First-principles data

| compound | symmetry | system | method | remark | result | measured |
|---|---|---|---|---|---|---|
| Sc₂InGaO₆ | R3 | +3% [11̄00] uniaxial strain | r2SCAN | - | energy relative to the unstrained cell 6.703 meV/atom; uniaxial stress, positive in tension 6.224 GPa | - |
| NbC | Fm-3m | on the lattice of HfC | LDA | doubtful | elastic constant C11 474.9 GPa; Poisson's ratio (Hill average) 0.180; longitudinal speed of sound in a polycrystal 7.840 km/s | unstrained NbC (fcc, Fm-3m): Poisson's ratio = 0.21; unstrained NbC (rock salt, Fm-3m): C11 = 620 GPa (single crystal) |
| MoAlB3 | Cm | - | PBE | doubtful: it includes the strain energy of another functional's geometry | energy of formation -0.06 eV per atom | - |
| Ba₂PbSnO₆ | P4/mmm | - | PBEsol | - | density of states within about 0.2 eV of the Fermi level 0.214 states/eV per atom | - |
| Hf₂Zr₃TiN₆ | P3m1 | - | PBE | - | density of states within about 0.4 eV of the Fermi level 0.328 states/eV per atom | - |
| HfNb₃O₈ | Immm | - | MACE-MPA-0 (machine-learned potential) | - | volume 12.4 Å³ per atom | - |
| BaZn₂Sn₂ | P4/nmm | - | PBEsol | - | volume 24.8 Å³ per atom | volume = 24.92 Å³/atom (diffraction) |
| K₂TaNbO₆ | Pm | - | PBE | - | mean electron mass 0.47 electron masses | - |
| YScIn2N4 | Fmmm | +1.5% uniaxial strain along [010] | vdW-DF | - | volume 13.8 Å³ per atom | - |
| Cr2MnFe | P4/mmm | - | WC | - | net moment 0.00 μB per atom | - |
| Sc₃CoC₄ | Immm | +3% (001) biaxial strain | PBEsol | - | longest distance from Co to its first shell of neighbours 2.055 Å; strain normal to the (001) plane -1.635 % | - |
| In₂Ga₂SeTe₃ | Fmm2 | - | PBE | - | lattice constant a 6.713 Å; lattice constant b 11.96 Å; lattice constant c 12.08 Å; density 5.689 g/cm³; mean distance to the nearest neighbour 2.770 Å; shortest distance from Te to its first shell of neighbours 2.681 Å | - |
| SnZn₂S₃ | P3m1 | - | PBE | - | theoretical smallest direct gap 0.938 eV | - |
| BaInBi | P6₃/mmc | - | WC | - | lowest optical phonon at the zone centre (negative if imaginary) -52.75 cm⁻¹ | - |
| Ti₅SnN₆ | C2/m | - | r2SCAN | doubtful: it includes the strain energy of another functional's geometry | energy of formation -1.38 eV per atom | - |
| CrTaS2Se2 | P3m1 | - | LDA | - | volume 17.7 Å³ per atom | - |
| Ta₃VO₁₀ | Pm | -0.8% (001) biaxial strain | r2SCAN | - | hole mass (harmonic mean over directions) 2.325 m_e; energy relative to the unstrained cell 1.682 meV/atom; mean in-plane stress, positive in tension -2.178 GPa | - |
| BiSbS₃ | - | 2D sheet, +0.8% equibiaxial in-plane strain | PET-OMat-S (machine-learned potential) | - | lowest optical phonon at the zone centre (negative if imaginary) 40.52 cm⁻¹ | - |
| IrAl₅ | R3̄c | - | PBE | - | density of states within about 0.4 eV of the Fermi level 0.411 states/eV per atom | - |
| BaZrIr₆Si₄ | P6/mmm | - | PBE | - | energy of formation -0.60 eV per atom | - |
| Si₈CGe₇ | C2 | - | PET-MAD-S 1.6 (machine-learned potential) | - | energy of formation 0.08 eV per atom | - |
| LiH₂N | P4̄2₁m | - | vdW-DF-C09 | - | theoretical smallest direct gap 3.797 eV | - |
| Hf₂NbVN₄ | C2/m | -1.6% [010] uniaxial strain | SevenNet-l3i5 (machine-learned potential) | - | energy relative to the unstrained cell 2.139 meV/atom; uniaxial stress, positive in tension -3.943 GPa | - |
| Ba2TiCrO6 | P4/mmm | - | SevenNet-l3i5 (machine-learned potential) | without LO-TO splitting | top optical phonon 474 cm⁻¹ | - |